Simulation summary

Compound & Symmetry & Case & Functional & Remark & Result & experiment \\
\hline
Ga2Zn3Se6 & Cm & temperature: 300, grain: 20 & Boltzmann equation in r2SCAN & - & average κL at 300 K (BTE, r2SCAN) 6.90 W m⁻¹ K⁻¹; smallest eigenvalue of the κL tensor at 300 K (r2SCAN-BTE) 6.43 W m⁻¹ K⁻¹; κL anisotropy (max/min) at 300 K from the r²SCAN phonon BTE 1.14; average frequency-normalised phonon linewidth at 300 K (Boltzmann transport, r2SCAN) 1.10 %; proportion of κL due to wave-like phonon tunnelling at 300 K (Boltzmann equation, r2SCAN) 1.56 %; average lattice thermal conductivity at 300 K for a grain size of 20 nm (r2SCAN) 1.59 W m⁻¹ K⁻¹ & - \\
chalcopyrite MgSiAs2 & I-42d & - & Boltzmann equation in r2SCAN & - & average κL at 300 K (BTE, r2SCAN) 21.06 W m⁻¹ K⁻¹; smallest eigenvalue of the κL tensor at 300 K (r2SCAN-BTE) 20.92 W m⁻¹ K⁻¹; κL anisotropy (max/min) at 300 K from the r²SCAN phonon BTE 1.02; average frequency-normalised phonon linewidth at 300 K (Boltzmann transport, r2SCAN) 0.53 %; proportion of κL due to wave-like phonon tunnelling at 300 K (Boltzmann equation, r2SCAN) 0.61 % & - \\
GaCdSbS & Pmn21 & temperature: 300 & Boltzmann equation in r2SCAN+rVV10 & - & average κL at 300 K (BTE, r2SCAN) 9.35 W m⁻¹ K⁻¹; smallest eigenvalue of the κL tensor at 300 K (r2SCAN-BTE) 7.78 W m⁻¹ K⁻¹; κL anisotropy (max/min) at 300 K from the r²SCAN phonon BTE 1.44; average frequency-normalised phonon linewidth at 300 K (Boltzmann transport, r2SCAN) 1.06 %; proportion of κL due to wave-like phonon tunnelling at 300 K (Boltzmann equation, r2SCAN) 0.52 % & - \\
Dy3TlTe2 & C2/m & temperature: 300 & Boltzmann equation in r2SCAN & without scattering by electrons; metallic, and in good metals electrons carry most of the heat; the lattice part leaves out scattering by electrons, so may be too high & average κL at 300 K (BTE, r2SCAN) 6.72 W m⁻¹ K⁻¹; r2SCAN phonon thermal conductivity κph in the direction of poorest heat conduction at 300 K 5.73 W m⁻¹ K⁻¹; κL anisotropy (max/min) at 300 K from the r²SCAN phonon BTE 1.42 & - \\
Y7In3N2 & I4/mmm & temperature: 300 & Boltzmann equation in r2SCAN & without scattering by electrons; metallic, and in good metals electrons carry most of the heat; the lattice part leaves out scattering by electrons, so may be too high & average κL at 300 K (BTE, r2SCAN) 5.73 W m⁻¹ K⁻¹; r2SCAN phonon thermal conductivity κph in the direction of poorest heat conduction at 300 K 2.26 W m⁻¹ K⁻¹; r2SCAN anisotropy ratio (max/min) of the lattice thermal conductivity κL at 300 K 3.31 & - \\
CuAu-ordered Ga0.5Al0.5As & P-4m2 & temperature: 300 & Boltzmann equation in r2SCAN & - & average κL at 300 K (BTE, r2SCAN) 43.05 W m⁻¹ K⁻¹; smallest eigenvalue of the κL tensor at 300 K (r2SCAN-BTE) 38.75 W m⁻¹ K⁻¹; κL anisotropy (max/min) at 300 K from the r²SCAN phonon BTE 1.17; mode-averaged phonon linewidth normalized by frequency at 300 K with the r2SCAN meta-GGA 0.3 %; proportion of κL due to wave-like phonon tunnelling at 300 K (Boltzmann equation, r2SCAN) 0.07 % & Ga0.5Al0.5As (alloy, F-43m): thermal conductivity = 11 W/(m K) (alloy) \\
Bi10Te3 & R-3m & - & Boltzmann equation in r2SCAN+D4 & without scattering by electrons; metallic, and in good metals electrons carry most of the heat; the lattice part leaves out scattering by electrons, so may be too high & average κL at 300 K (BTE, r2SCAN) 1.54 W m⁻¹ K⁻¹ & - \\
Ge3TeSe2 & P-3m1 & temperature: 300 & Boltzmann equation in r2SCAN+rVV10 & without scattering by electrons; metallic, and in good metals electrons carry most of the heat; the lattice part leaves out scattering by electrons, so may be too high & average κL at 300 K (BTE, r2SCAN) 4.11 W m⁻¹ K⁻¹; κ_lat along the lowest-conductivity axis (T = 300 K, r2SCAN+rVV10) 0.437 W m⁻¹ K⁻¹; κL anisotropy (max/min) at 300 K from the r²SCAN phonon BTE 13.63 & - \\
brannerite-type magnesium metavanadate & - & temperature: 300 & Boltzmann equation in r2SCAN & - & average κL at 300 K (BTE, r2SCAN) 5.18 W m⁻¹ K⁻¹; r2SCAN phonon thermal conductivity κph in the direction of poorest heat conduction at 300 K 3.51 W m⁻¹ K⁻¹; r2SCAN anisotropy ratio (max/min) of the lattice thermal conductivity κL at 300 K 2; mode-averaged phonon linewidth normalized by frequency at 300 K with the r2SCAN meta-GGA 3.3 %; proportion of κL due to wave-like phonon tunnelling at 300 K (Boltzmann equation, r2SCAN) 10.00 % & - \\
GaZnAgTe3 & I-42d & temperature: 300 & Boltzmann equation in r2SCAN+rVV10 & - & average κL at 300 K (BTE, r2SCAN) 2.49 W m⁻¹ K⁻¹; κ_lat along the lowest-conductivity axis (T = 300 K, r2SCAN+rVV10) 2.06 W m⁻¹ K⁻¹; κL,max/κL,min (r2SCAN+vdW, 300 K) 1.31; mean phonon Γ/ω (r2SCAN+vdW, 300 K) 2.2 % & - \\
AgSb4Te7 & P-3m1 & - & Boltzmann equation in r2SCAN+rVV10 & without scattering by electrons; metallic, and in good metals electrons carry most of the heat; the lattice part leaves out scattering by electrons, so may be too high & average κL at 300 K (BTE, r2SCAN) 1.25 W m⁻¹ K⁻¹ & - \\
MgTe & F-43m & temperature: 300 & Boltzmann equation in r2SCAN & - & average κL at 300 K (BTE, r2SCAN) 18.07 W m⁻¹ K⁻¹; smallest eigenvalue of the κL tensor at 300 K (r2SCAN-BTE) 18.07 W m⁻¹ K⁻¹; κL anisotropy (max/min) at 300 K from the r²SCAN phonon BTE 1.00; average frequency-normalised phonon linewidth at 300 K (Boltzmann transport, r2SCAN) 0.78 %; proportion of κL due to wave-like phonon tunnelling at 300 K (Boltzmann equation, r2SCAN) 0.63 % & - \\
InZnAsTe & I212121 & temperature: 300 & Boltzmann equation in r2SCAN & - & average κL at 300 K (BTE, r2SCAN) 7.41 W m⁻¹ K⁻¹; smallest eigenvalue of the κL tensor at 300 K (r2SCAN-BTE) 6.38 W m⁻¹ K⁻¹; κL anisotropy (max/min) at 300 K from the r²SCAN phonon BTE 1.24; mode-averaged phonon linewidth normalized by frequency at 300 K with the r2SCAN meta-GGA 1.4 %; wave-like tunneling fraction of the lattice thermal conductivity at 300 K calculated with r2SCAN 1.10 % & - \\
SnZrO4 & P2/c & temperature: 300 & Boltzmann equation in r2SCAN & - & average κL at 300 K (BTE, r2SCAN) 12.58 W m⁻¹ K⁻¹; smallest eigenvalue of the κL tensor at 300 K (r2SCAN-BTE) 10.33 W m⁻¹ K⁻¹; κL anisotropy (max/min) at 300 K from the r²SCAN phonon BTE 1.40; mode-averaged phonon linewidth normalized by frequency at 300 K with the r2SCAN meta-GGA 1.3 %; proportion of κL due to wave-like phonon tunnelling at 300 K (Boltzmann equation, r2SCAN) 3.00 % & - \\
orthorhombic magnesium silicon nitride & Pna21 & temperature: 300 & Boltzmann equation in r2SCAN & - & average κL at 300 K (BTE, r2SCAN) 58.26 W m⁻¹ K⁻¹; smallest eigenvalue of the κL tensor at 300 K (r2SCAN-BTE) 53.57 W m⁻¹ K⁻¹; κL anisotropy (max/min) at 300 K from the r²SCAN phonon BTE 1.14; average frequency-normalised phonon linewidth at 300 K (Boltzmann transport, r2SCAN) 0.41 %; proportion of κL due to wave-like phonon tunnelling at 300 K (Boltzmann equation, r2SCAN) 0.53 % & thermal conductivity = 23 W/(m K) (ceramic, 300 K) \\
Zr2HfN4 & Pnma & temperature: 300 & Boltzmann equation in r2SCAN & - & average κL at 300 K (BTE, r2SCAN) 8.80 W m⁻¹ K⁻¹; r2SCAN phonon thermal conductivity κph in the direction of poorest heat conduction at 300 K 5.60 W m⁻¹ K⁻¹; κL anisotropy (max/min) at 300 K from the r²SCAN phonon BTE 2.61; average frequency-normalised phonon linewidth at 300 K (Boltzmann transport, r2SCAN) 1.92 %; proportion of κL due to wave-like phonon tunnelling at 300 K (Boltzmann equation, r2SCAN) 7.52 % & - \\
Zn2SiTe4 & I-4 & temperature: 300 & Boltzmann equation in r2SCAN & - & average κL at 300 K (BTE, r2SCAN) 5.33 W m⁻¹ K⁻¹; smallest eigenvalue of the κL tensor at 300 K (r2SCAN-BTE) 4.20 W m⁻¹ K⁻¹; κL anisotropy (max/min) at 300 K from the r²SCAN phonon BTE 1.40; average frequency-normalised phonon linewidth at 300 K (Boltzmann transport, r2SCAN) 0.80 %; proportion of κL due to wave-like phonon tunnelling at 300 K (Boltzmann equation, r2SCAN) 1.00 % & - \\
GaZn2O2N & Cmc21 & temperature: 300 & Boltzmann equation in r2SCAN & - & average κL at 300 K (BTE, r2SCAN) 36.18 W m⁻¹ K⁻¹; smallest eigenvalue of the κL tensor at 300 K (r2SCAN-BTE) 26.55 W m⁻¹ K⁻¹; κL anisotropy (max/min) at 300 K from the r²SCAN phonon BTE 1.56; average frequency-normalised phonon linewidth at 300 K (Boltzmann transport, r2SCAN) 0.78 %; proportion of κL due to wave-like phonon tunnelling at 300 K (Boltzmann equation, r2SCAN) 0.76 % & - \\
SnLa3S6 & Cm & temperature: 300, grain: 20 & Boltzmann equation in r2SCAN+rVV10 & - & average κL at 300 K (BTE, r2SCAN) 1.21 W m⁻¹ K⁻¹; smallest eigenvalue of the κL tensor at 300 K (r2SCAN-BTE) 1.01 W m⁻¹ K⁻¹; κL anisotropy (max/min) at 300 K from the r²SCAN phonon BTE 1.47; average frequency-normalised phonon linewidth at 300 K (Boltzmann transport, r2SCAN) 3.10 %; proportion of κL due to wave-like phonon tunnelling at 300 K (Boltzmann equation, r2SCAN) 21.00 %; average κ_lat (r2SCAN+vdW, 300 K, grain size 20 nm) 0.787 W m⁻¹ K⁻¹ & - \\
MgZn4Se5 & I-4 & temperature: 300 & Boltzmann equation in r2SCAN+rVV10 & - & average κL at 300 K (BTE, r2SCAN) 13.43 W m⁻¹ K⁻¹; smallest eigenvalue of the κL tensor at 300 K (r2SCAN-BTE) 12.85 W m⁻¹ K⁻¹; κL anisotropy (max/min) at 300 K from the r²SCAN phonon BTE 1.07; average frequency-normalised phonon linewidth at 300 K (Boltzmann transport, r2SCAN) 0.96 %; proportion of κL due to wave-like phonon tunnelling at 300 K (Boltzmann equation, r2SCAN) 1.22 % & - \\
Ti2PbO6 & Pbcn & temperature: 300, grain: 20 & Boltzmann equation in r2SCAN & - & average κL at 300 K (BTE, r2SCAN) 3.95 W m⁻¹ K⁻¹; smallest eigenvalue of the κL tensor at 300 K (r2SCAN-BTE) 3.08 W m⁻¹ K⁻¹; κL anisotropy (max/min) at 300 K from the r²SCAN phonon BTE 1.47; average frequency-normalised phonon linewidth at 300 K (Boltzmann transport, r2SCAN) 2.74 %; proportion of κL due to wave-like phonon tunnelling at 300 K (Boltzmann equation, r2SCAN) 18.71 %; average lattice thermal conductivity at 300 K for a grain size of 20 nm (r2SCAN) 2.1 W m⁻¹ K⁻¹ & - \\
GeSiTe3 & R3 & temperature: 300 & Boltzmann equation in r2SCAN+rVV10 & - & average κL at 300 K (BTE, r2SCAN) 0.81 W m⁻¹ K⁻¹; smallest eigenvalue of the κL tensor at 300 K (r2SCAN-BTE) 0.45 W m⁻¹ K⁻¹; κL,max/κL,min (r2SCAN+vdW, 300 K) 2.19; mean phonon Γ/ω (r2SCAN+vdW, 300 K) 2.1 %; proportion of κL due to wave-like phonon tunnelling at 300 K (Boltzmann equation, r2SCAN) 10.00 % & - \\
ordered Mg0.8Zn0.2Te & R3m & temperature: 300, grain: 1 & Boltzmann equation in r2SCAN+rVV10 & - & average κL at 300 K (BTE, r2SCAN) 8.58 W m⁻¹ K⁻¹; smallest eigenvalue of the κL tensor at 300 K (r2SCAN-BTE) 7.61 W m⁻¹ K⁻¹; κL anisotropy (max/min) at 300 K from the r²SCAN phonon BTE 1.19; average frequency-normalised phonon linewidth at 300 K (Boltzmann transport, r2SCAN) 0.90 %; proportion of κL due to wave-like phonon tunnelling at 300 K (Boltzmann equation, r2SCAN) 1.23 %; orientationally averaged lattice thermal conductivity κ_lat for 1 nm grains at 300 K from the Boltzmann transport equation with r2SCAN 0.362 W m⁻¹ K⁻¹ & - \\
zinc-blende cadmium sulfide & - & temperature: 300 & Boltzmann equation in r2SCAN+rVV10 & - & average κL at 300 K (BTE, r2SCAN) 12.70 W m⁻¹ K⁻¹; smallest eigenvalue of the κL tensor at 300 K (r2SCAN-BTE) 12.70 W m⁻¹ K⁻¹; κL anisotropy (max/min) at 300 K from the r²SCAN phonon BTE 1.00; average frequency-normalised phonon linewidth at 300 K (Boltzmann transport, r2SCAN) 0.92 %; proportion of κL due to wave-like phonon tunnelling at 300 K (Boltzmann equation, r2SCAN) 0.64 % & CdS (P63mc): thermal conductivity = 20 W/(m K) (283 K, handbook value) \\
ZnCu2SiSeS3 & Pc & temperature: 300 & Boltzmann equation in r2SCAN & - & average κL at 300 K (BTE, r2SCAN) 5.66 W m⁻¹ K⁻¹; r2SCAN phonon thermal conductivity κph in the direction of poorest heat conduction at 300 K 5.39 W m⁻¹ K⁻¹; κL anisotropy (max/min) at 300 K from the r²SCAN phonon BTE 1.11; average frequency-normalised phonon linewidth at 300 K (Boltzmann transport, r2SCAN) 2.86 %; proportion of κL due to wave-like phonon tunnelling at 300 K (Boltzmann equation, r2SCAN) 2.38 % & - \\
InGeSe3 & R-3 & temperature: 300 & Boltzmann equation in r2SCAN+rVV10 & - & average κL at 300 K (BTE, r2SCAN) 3.50 W m⁻¹ K⁻¹; smallest eigenvalue of the κL tensor at 300 K (r2SCAN-BTE) 1.20 W m⁻¹ K⁻¹; κL anisotropy (max/min) at 300 K from the r²SCAN phonon BTE 3.88; average frequency-normalised phonon linewidth at 300 K (Boltzmann transport, r2SCAN) 1.85 %; proportion of κL due to wave-like phonon tunnelling at 300 K (Boltzmann equation, r2SCAN) 3.33 % & - \\
Mg3ZnTe4 & I-42m & temperature: 300 & Boltzmann equation in r2SCAN+rVV10 & - & average κL at 300 K (BTE, r2SCAN) 11.00 W m⁻¹ K⁻¹; smallest eigenvalue of the κL tensor at 300 K (r2SCAN-BTE) 10.84 W m⁻¹ K⁻¹; κL anisotropy (max/min) at 300 K from the r²SCAN phonon BTE 1.02; average frequency-normalised phonon linewidth at 300 K (Boltzmann transport, r2SCAN) 0.95 %; proportion of κL due to wave-like phonon tunnelling at 300 K (Boltzmann equation, r2SCAN) 0.87 % & - \\
Ga3CuAs2Te2 & C2 & temperature: 300 & Boltzmann equation in r2SCAN+rVV10 & - & average κL at 300 K (BTE, r2SCAN) 12.17 W m⁻¹ K⁻¹; smallest eigenvalue of the κL tensor at 300 K (r2SCAN-BTE) 11.49 W m⁻¹ K⁻¹; κL anisotropy (max/min) at 300 K from the r²SCAN phonon BTE 1.15; mean phonon Γ/ω (r2SCAN+vdW, 300 K) 1.0 %; proportion of κL due to wave-like phonon tunnelling at 300 K (Boltzmann equation, r2SCAN) 0.66 % & - \\
GaCd2CuTe4 & I-4 & temperature: 300 & Boltzmann equation in r2SCAN+rVV10 & - & average κL at 300 K (BTE, r2SCAN) 4.60 W m⁻¹ K⁻¹; smallest eigenvalue of the κL tensor at 300 K (r2SCAN-BTE) 4.23 W m⁻¹ K⁻¹; κL anisotropy (max/min) at 300 K from the r²SCAN phonon BTE 1.13; mean phonon Γ/ω (r2SCAN+vdW, 300 K) 1.8 % & - \\
In5P3S3 & Cm & temperature: 300 & Boltzmann equation in r2SCAN & - & average κL at 300 K (BTE, r2SCAN) 9.57 W m⁻¹ K⁻¹; smallest eigenvalue of the κL tensor at 300 K (r2SCAN-BTE) 8.20 W m⁻¹ K⁻¹; κL anisotropy (max/min) at 300 K from the r²SCAN phonon BTE 1.27; average frequency-normalised phonon linewidth at 300 K (Boltzmann transport, r2SCAN) 1.00 %; proportion of κL due to wave-like phonon tunnelling at 300 K (Boltzmann equation, r2SCAN) 0.69 % & - \\
AgZn2InTe4 & I-4 & temperature: 300 & Boltzmann equation in r2SCAN+rVV10 & - & average κL at 300 K (BTE, r2SCAN) 3.79 W m⁻¹ K⁻¹; smallest eigenvalue of the κL tensor at 300 K (r2SCAN-BTE) 3.54 W m⁻¹ K⁻¹; κL anisotropy (max/min) at 300 K from the r²SCAN phonon BTE 1.11; average frequency-normalised phonon linewidth at 300 K (Boltzmann transport, r2SCAN) 1.73 %; proportion of κL due to wave-like phonon tunnelling at 300 K (Boltzmann equation, r2SCAN) 2.25 % & - \\
ordered Mg0.75Cd0.25Te & P-43m & temperature: 300 & Boltzmann equation in r2SCAN+rVV10 & - & average κL at 300 K (BTE, r2SCAN) 6.66 W m⁻¹ K⁻¹; κ_lat along the lowest-conductivity axis (T = 300 K, r2SCAN+rVV10) 6.70 W m⁻¹ K⁻¹; κL anisotropy (max/min) at 300 K from the r²SCAN phonon BTE 1.00; average frequency-normalised phonon linewidth at 300 K (Boltzmann transport, r2SCAN) 1.10 %; proportion of κL due to wave-like phonon tunnelling at 300 K (Boltzmann equation, r2SCAN) 1.00 % & - \\